[DFT (PBEsol)] Cs2Ga2BrCl5 (space group #1): unit-cell parameter a = 6.182 Å, b-axis lattice constant = 7.223 Å, unit cell dimension c = 8.359 Å, volumetric mass density = 3.192 g/cm³, mean distance to the closest neighbouring atom = 2.514 Å, smallest first-neighbour distance of cesium = 3.515 Å
[r2SCAN meta-GGA] BaNiSn3 (space group #107), biaxially strained by -2% in the (001) plane: unit-cell parameter a = 4.733 Å, unit cell dimension c = 11.14 Å, volumetric mass density = 7.346 g/cm³, mean distance to the closest neighbouring atom = 2.747 Å, smallest first-neighbour distance of nickel = 2.553 Å, longest Ni–X distance (X = first-shell neighbor) = 2.589 Å [measured: unstrained BaNiSn3 (I4mm): a = 4.82 Å (single crystal, single-crystal X-ray diffraction)]
[HSE06 hybrid DFT] BaSrMo2O8 (space group Pm): unit-cell parameter a = 4.590 Å, b-axis lattice constant = 5.856 Å, unit cell dimension c = 7.500 Å, volumetric mass density = 4.501 g/cm³, mean distance to the closest neighbouring atom = 1.879 Å, β (conventional cell) = 94.42 degrees
[r2SCAN meta-GGA] Ba2Y2LiAg3 (space group #107), uniaxially strained by -1.5% along [001]: unit-cell parameter a = 5.442 Å, unit cell dimension c = 15.55 Å, volumetric mass density = 5.646 g/cm³, mean distance to the closest neighbouring atom = 3.170 Å, smallest first-neighbour distance of silver = 3.037 Å, longest Ag–X distance (X = first-shell neighbor) = 3.851 Å
[r2SCAN meta-GGA] ZrSi2 (space group Cmcm), at 3 GPa: unit-cell parameter a = 3.666 Å, b-axis lattice constant = 14.70 Å, unit cell dimension c = 3.647 Å, volumetric mass density = 4.982 g/cm³, mean distance to the closest neighbouring atom = 2.557 Å, smallest first-neighbour distance of silicon = 2.383 Å [measured: ZrSi2 (Cmcm): a = 3.706, b = 14.735, c = 3.672 Å (diffraction, on the paper's own axes); ZrSi2 (orthorhombic, Cmcm) at ambient pressure: density = 4880 kg/m³]
[r2SCAN meta-GGA] KHBr2 (space group #194): unit-cell parameter a = 5.110 Å, unit cell dimension c = 12.87 Å, volumetric mass density = 2.281 g/cm³, mean distance to the closest neighbouring atom = 2.103 Å, mean Br NN distance = 1.698 Å
[r2SCAN meta-GGA] Li2ThSnSe4 (space group #10), biaxially strained by -1% in the (001) plane: unit-cell parameter a = 6.800 Å, b-axis lattice constant = 4.180 Å, unit cell dimension c = 7.397 Å, volumetric mass density = 5.713 g/cm³, mean distance to the closest neighbouring atom = 2.875 Å, smallest first-neighbour distance of lithium = 2.838 Å
[DFT (PBEsol)] PdZnF4 (space group #82): unit-cell parameter a = 6.529 Å, unit cell dimension c = 4.350 Å, volumetric mass density = 4.439 g/cm³, mean distance to the closest neighbouring atom = 1.919 Å
[HSE06 hybrid DFT] ordered CdSe0.6Te0.4 (space group #44): unit-cell parameter a = 4.463 Å, b-axis lattice constant = 22.35 Å, unit cell dimension c = 6.294 Å, volumetric mass density = 5.578 g/cm³, mean distance to the closest neighbouring atom = 2.695 Å
[r2SCAN meta-GGA] Ta2MoN3 (space group #155), uniaxially strained by -1% along [0001]: unit-cell parameter a = 5.071 Å, unit cell dimension c = 8.481 Å, volumetric mass density = 13.19 g/cm³, mean distance to the closest neighbouring atom = 2.195 Å, smallest first-neighbour distance of nitrogen = 2.191 Å, longest N–X distance (X = first-shell neighbor) = 2.213 Å
[r2SCAN meta-GGA] Ti2WRh (space group P4/mmm): unit-cell parameter a = 3.109 Å, unit cell dimension c = 6.318 Å, volumetric mass density = 10.40 g/cm³, mean distance to the closest neighbouring atom = 2.706 Å
[r2SCAN meta-GGA] A15 Fe (space group Pm-3n): unit-cell parameter a = 4.578 Å, volumetric mass density = 7.733 g/cm³, mean distance to the closest neighbouring atom = 2.356 Å, smallest first-neighbour distance of iron = 2.289 Å, longest Fe–X distance (X = first-shell neighbor) = 2.803 Å [measured: Fe (α, Im-3m): density = 7.87 g/cm³]
[r²SCAN+rVV10] PdSiS3 (space group #12): unit-cell parameter a = 14.01 Å, b-axis lattice constant = 3.403 Å, unit cell dimension c = 9.084 Å, volumetric mass density = 3.696 g/cm³, mean distance to the closest neighbouring atom = 2.179 Å, β (conventional cell) = 106.8 degrees
[r2SCAN meta-GGA] Cu2CdSnSTe3 (space group Cm), at 0.5 GPa: unit-cell parameter a = 8.566 Å, b-axis lattice constant = 8.589 Å, unit cell dimension c = 7.318 Å, volumetric mass density = 5.834 g/cm³, mean distance to the closest neighbouring atom = 2.463 Å, smallest first-neighbour distance of copper = 2.282 Å
[r²SCAN+D3(BJ)] Sb2Se2Te (space group #166), uniaxially strained by -1% along [11-20]: unit-cell parameter a = 4.111 Å, unit cell dimension c = 29.60 Å, volumetric mass density = 6.124 g/cm³, mean distance to the closest neighbouring atom = 2.866 Å, smallest first-neighbour distance of antimony = 2.799 Å, longest Sb–X distance (X = first-shell neighbor) = 3.140 Å [measured: unstrained Sb2Se2Te (tetradymite type, R-3m): a = 4.105 Å]
[HSE06 hybrid DFT] ordered Sn0.25Si0.75 (space group #44), uniaxially strained by -1.6% along [001]: unit-cell parameter a = 4.045 Å, b-axis lattice constant = 13.28 Å, unit cell dimension c = 6.872 Å, volumetric mass density = 3.651 g/cm³, mean distance to the closest neighbouring atom = 2.409 Å, smallest first-neighbour distance of silicon = 2.370 Å
[r2SCAN meta-GGA] Li4CuNBrCl (space group #44), biaxially strained by +0.5% in the (010) plane: unit-cell parameter a = 3.666 Å, b-axis lattice constant = 6.099 Å, unit cell dimension c = 11.80 Å, volumetric mass density = 2.777 g/cm³, mean distance to the closest neighbouring atom = 2.101 Å, smallest first-neighbour distance of lithium = 1.977 Å
[DFT (PBEsol)] sodium (space group #194): unit-cell parameter a = 3.705 Å, unit cell dimension c = 6.103 Å, volumetric mass density = 1.052 g/cm³, mean distance to the closest neighbouring atom = 3.705 Å, average distance from Na to its 12 nearest neighbors = 3.716 Å [measured: a = 3.77, c = 6.15 Å (hcp), density = 1.009 g/cm³ (hcp, 5 K, X-ray)]
[HSE06 hybrid DFT] 4H-zinc sulfide (space group #186), uniaxially strained by +0.5% along [0001]: unit-cell parameter a = 3.830 Å, unit cell dimension c = 12.63 Å, volumetric mass density = 4.033 g/cm³, mean distance to the closest neighbouring atom = 2.351 Å, smallest first-neighbour distance of zinc = 2.350 Å, longest Zn–X distance (X = first-shell neighbor) = 2.361 Å [measured: unstrained ZnS (4H, P63mc): a = 3.814, c = 12.46 Å; unstrained ZnS (α, wurtzite, P63mc): density = 4.08 g/cm³]
[HSE06 hybrid DFT] ordered In0.25Ga0.75P (space group #6): unit-cell parameter a = 6.473 Å, b-axis lattice constant = 3.924 Å, unit cell dimension c = 6.822 Å, volumetric mass density = 4.292 g/cm³, mean distance to the closest neighbouring atom = 2.384 Å, β (conventional cell) = 90.01 degrees
[r²SCAN+D3(BJ)] ScSiTe3 (space group P-31m): unit-cell parameter a = 7.013 Å, unit cell dimension c = 7.157 Å, volumetric mass density = 4.966 g/cm³, mean distance to the closest neighbouring atom = 2.554 Å
[r2SCAN meta-GGA] gallium arsenate (space group #20): unit-cell parameter a = 7.043 Å, b-axis lattice constant = 7.051 Å, unit cell dimension c = 7.171 Å, volumetric mass density = 3.892 g/cm³, mean distance to the closest neighbouring atom = 1.717 Å [measured: a = 7.059, b = 7.089, c = 7.098 Å (powder X-ray diffraction, on the paper's own axes); GaAsO4 (hexagonal, P3121): density = 4.2 g/cm³ (calculated from X-ray cell)]
[r2SCAN meta-GGA] Sc3In3Ga2N8 (space group #10), biaxially strained by +2.4% in the (010) plane: unit-cell parameter a = 5.613 Å, b-axis lattice constant = 6.293 Å, unit cell dimension c = 5.678 Å, volumetric mass density = 6.435 g/cm³, mean distance to the closest neighbouring atom = 2.218 Å, smallest first-neighbour distance of scandium = 2.217 Å
[r²SCAN+rVV10] Ti2Mo2Se5Te3 (space group #156): unit-cell parameter a = 3.478 Å, unit cell dimension c = 26.78 Å, volumetric mass density = 6.306 g/cm³, mean distance to the closest neighbouring atom = 2.595 Å, smallest first-neighbour distance of molybdenum = 2.556 Å, longest Mo–X distance (X = first-shell neighbor) = 2.720 Å